First-principles data

thiogallate-type Al2CdS4, at p = 6 GPa | DFT-PBEsol (remark: without LO-TO splitting) | maximum zone-center phonon frequency (no LO-TO splitting): 497 cm-1; vs measured: Al2CdS4 (I-4) at ambient pressure: highest zone-centre phonon 449 cm⁻¹ (single crystal, Raman scattering)
ordered LiZn0.5Cd0.5P (space group P-4m2, no. 115), uniaxial strain ε = +2% along [100] | DFT-PBE (remark: without LO-TO splitting) | maximum zone-center phonon frequency (no LO-TO splitting): 364 cm-1
AlGaInP3 (space group P3m1, no. 156), +2% isotropic strain within the (0001) plane | DFT-PBEsol (remark: without LO-TO splitting) | maximum zone-center phonon frequency (no LO-TO splitting): 429 cm-1
BrF6K (space group R-3, no. 148) | DFT-PBEsol (remark: without LO-TO splitting) | maximum zone-center phonon frequency (no LO-TO splitting): 557 cm-1; vs measured: highest zone-centre phonon 566 cm⁻¹ (powder, Raman spectroscopy at room temperature)
Sb2STe2, sheet, +0.75% biaxial strain in its plane | DFT-PBEsol (remark: without LO-TO splitting) | maximum zone-center phonon frequency (no LO-TO splitting): 224 cm-1
CO4Si (space group P2, no. 3) | DFT-PBEsol (remark: without LO-TO splitting) | maximum zone-center phonon frequency (no LO-TO splitting): 1255 cm-1
GaZn (space group P-6m2, no. 187), at the lattice parameters of CdZn | DFT-PBEsol (remark: without LO-TO splitting) | maximum zone-center phonon frequency (no LO-TO splitting): 135 cm-1
AsOsP (space group Pmn2_1, no. 31), at p = 6 GPa | DFT-PBE (remark: without LO-TO splitting) | maximum zone-center phonon frequency (no LO-TO splitting): 485 cm-1
Cr5Ni4Pt (space group P4/mmm, no. 123) | SevenNet-0 (machine-learned potential) (remark: without LO-TO splitting) | maximum zone-center phonon frequency (no LO-TO splitting): 325 cm-1
LaIrSi3 (space group I4mm), -3% biaxial strain in the (001) plane | DFT-PBEsol (remark: without LO-TO splitting) | maximum zone-center phonon frequency (no LO-TO splitting): 402 cm-1
ordered MgSe0.5Te0.5 (space group R3m, no. 160) | SevenNet-l3i5 (machine-learned potential) (remark: without LO-TO splitting) | maximum zone-center phonon frequency (no LO-TO splitting): 277 cm-1
Cl6GeZn, freestanding sheet | DFT-PBEsol (remark: without LO-TO splitting) | maximum zone-center phonon frequency (no LO-TO splitting): 350 cm-1
CdLa2P2Te (space group P-6m2, no. 187) | DFT-PBE (remark: without LO-TO splitting) | maximum zone-center phonon frequency (no LO-TO splitting): 354 cm-1
rock-salt CHf | DFT (r2SCAN) (remark: without LO-TO splitting) | maximum zone-center phonon frequency (no LO-TO splitting): 420 cm-1
CdIrLi2 (space group F-43m, no. 216), at the lattice parameters of Li2IrGa | PET-OMAD-S (machine-learned potential) (remark: without LO-TO splitting) | maximum zone-center phonon frequency (no LO-TO splitting): 447 cm-1
PbSi7C8 (space group P3m1) | SevenNet-l3i5 (machine-learned potential) (remark: without LO-TO splitting) | maximum zone-center phonon frequency (no LO-TO splitting): 894 cm-1
β-MoSi2 (space group P6222) | optB88-vdW (remark: without LO-TO splitting) | maximum zone-center phonon frequency (no LO-TO splitting): 396 cm-1; vs measured: MoSi2 (I4/mmm): highest zone-centre phonon 440 cm⁻¹ (Raman scattering)
rhombohedral GeSe | optB88-vdW (remark: without LO-TO splitting) | maximum zone-center phonon frequency (no LO-TO splitting): 147 cm-1; vs measured: GeSe (gamma, hexagonal layered, P63mc): highest zone-centre phonon 269 cm⁻¹ (Raman spectroscopy)
rutile (O2Ti) | PBE+D3(BJ)-ATM (remark: without LO-TO splitting) | maximum zone-center phonon frequency (no LO-TO splitting): 790 cm-1; vs measured: highest zone-centre phonon 826 cm⁻¹ (rutile, Raman-active B2g mode)
SbAlP2 (space group R3m) | PET-OMAD-S (machine-learned potential) (remark: without LO-TO splitting) | maximum zone-center phonon frequency (no LO-TO splitting): 472 cm-1
zinc-blende Si0.5Ge0.5 | DFT-PBE (remark: without LO-TO splitting) | maximum zone-center phonon frequency (no LO-TO splitting): 399 cm-1; vs measured: Si0.5Ge0.5 (diamond-type random alloy, Fd-3m): highest zone-centre phonon 490 cm⁻¹ (film, 300 K, Raman scattering)
rock-salt InN (space group Fm-3m) | DFT-PBEsol (remark: without LO-TO splitting) | maximum zone-center phonon frequency (no LO-TO splitting): 277 cm-1; vs measured: InN (F-43m): highest zone-centre phonon 457 cm⁻¹ (film, Raman scattering)
ordered Rb0.5Na0.5O4I (space group R-3m, no. 166) | DFT-PBEsol (remark: without LO-TO splitting) | maximum zone-center phonon frequency (no LO-TO splitting): 842 cm-1
CdN2Zr (space group R-3m, no. 166), at the lattice parameters of SrZrN2 | MACE-MPA-0 (machine-learned potential) (remark: without LO-TO splitting) | maximum zone-center phonon frequency (no LO-TO splitting): 491 cm-1